At the HSE06 hybrid DFT level, YSbO3 in R3m, #160 shows a theoretical band gap of 4.79 eV.
At the HISS level, ordered In0.5Ga0.5AsO4 in Immm, #71 shows a bulk modulus of 229 GPa.
At the HISS level, ThCr2Si2-type ScCo2Si2 shows a density of states within about 0.2 eV of the Fermi level of 0.217 states/eV per atom.
At the HISS level, MgSnS3 in Pnma shows a theoretical band gap of 1.72 eV.
According to r2SCAN+D3(BJ)+SOC, WMoRu6 in P-6m2 has a theoretical band gap of 0.00 eV.
According to BLYP, Ti4B3C in Cm, #8 has a theoretical band gap of 0.00 eV.
According to HSE06 hybrid DFT, La3FeNiAu2 in Cm, #8 (remark: not the ground state; doubtful) has a formation energy of -0.49 eV/atom.
According to DFT (PBEsol), Nb2V3Ni in R-3m has an elastic constant C33 of 363.6 GPa, an elastic constant C44 of 72.39 GPa, a Poisson's ratio (Hill average) of 0.333, a longitudinal speed of sound in a polycrystal of 6.305 km/s, a transverse speed of sound in a polycrystal of 3.152 km/s and an elastic Debye temperature of 435.2 K.
According to r2SCAN meta-GGA, WMo2Se2Te4 in P-6m2, #187 (remark: doubtful: it includes the strain energy of another functional's geometry) has a formation energy of -0.37 eV/atom.
At the DFT (PBEsol) level, Zn3GeN in Pm-3m, #221 shows a lowest optical phonon at the zone centre (negative if imaginary) of -88.24 cm⁻¹.
According to r2SCAN meta-GGA, RuPtO4 in Cmmm, #65 (under biaxial strain of -2.4% in the (001) plane) has a lattice constant a of 6.230 Å, a lattice constant b of 6.238 Å, a lattice constant c of 3.188 Å, a density of 9.654 g/cm³, a mean distance to the nearest neighbour of 1.931 Å and a shortest distance from Ru to its first shell of neighbours of 1.910 Å.
According to GW (G₀W₀@r2SCAN), cotunnite HfO2 in Pnma (+2.4% biaxial strain in the (001) plane, other dimensions held) has a theoretical smallest direct gap of 4.900 eV. Measurements on unstrained HfO2 (phase not stated) find a smallest direct gap of 5.9 eV.
According to DFT (PBEsol), RbNa2Sc3S6 in Cm, #8 has a bulk modulus of 52 GPa.
According to SCAN+rVV10, Pb5HgTe6 in C2/m, #12 has a formation energy of -0.29 eV/atom.
According to HSE06 hybrid DFT, famatinite (Cu3SbS4) (ε_[100] = -2%, uniaxial) has a volume of 19.6 Å³/atom. Measurements on unstrained Cu3SbS4 (I-42m) find a volume of 19.55 Å³/atom (diffraction).
At the PET-OMat-S (machine-learned potential) level, ScZrRuFe in F-43m, #216 (under biaxial strain of -0.75% in the (001) plane) (remark: without LO-TO splitting) shows a highest zone-center phonon of 262 cm-1.